Calculated properties

When rhombohedral Mg₅ZnO₆ (No. 155) (-0.5% isotropic strain within the (0001) plane) is calculated with OFR2, the volume is 10.9 Å³ per atom.

When BAlPSb (R3m) is calculated with LAK, the volume is 20.1 Å³ per atom.

When trigonal Ga₃AsSb₂ (No. 156) (at 4 GPa) is calculated with HSE06, the volume is 25.4 Å³ per atom.

Measurements on MgO (Fm-3m) find a volume of 9.33 Å³/atom (diffraction). When tetragonal MgO (No. 87) is calculated with r2SCAN+D3(BJ), the volume is 13.9 Å³ per atom.

When SiGa (Amm2) is calculated with PBEsol, the volume is 16.4 Å³ per atom.

When monoclinic ordered Mg₀.₆Cd₀.₄O (No. 12) is calculated with PBEsol, the volume is 10.9 Å³ per atom.

We ran SevenNet-l3i5 (machine-learned potential) on tetragonal FePd₃ (No. 139) and found that its volume is 14.7 Å³ per atom.

When tetragonal LiSr₂NTe (No. 123) is calculated with SevenNet-l3i5 (machine-learned potential), the volume is 24.3 Å³ per atom.

When tetragonal B₃As₂Sb (No. 119) is calculated with r2SCAN, the volume is 15.1 Å³ per atom.

When GaSb is calculated with r2SCAN+rVV10, the volume is 28.4 Å³ per atom.

When Sc6Al2CN (Fm-3m) (+2.4% uniaxial strain along [111]) is calculated with PET-OMAD-S (machine-learned potential), the volume is 17.6 Å³ per atom.

We ran PBEsol on Ba3Sr5Sn16 (Pm) and found that its volume is 31.6 Å³ per atom.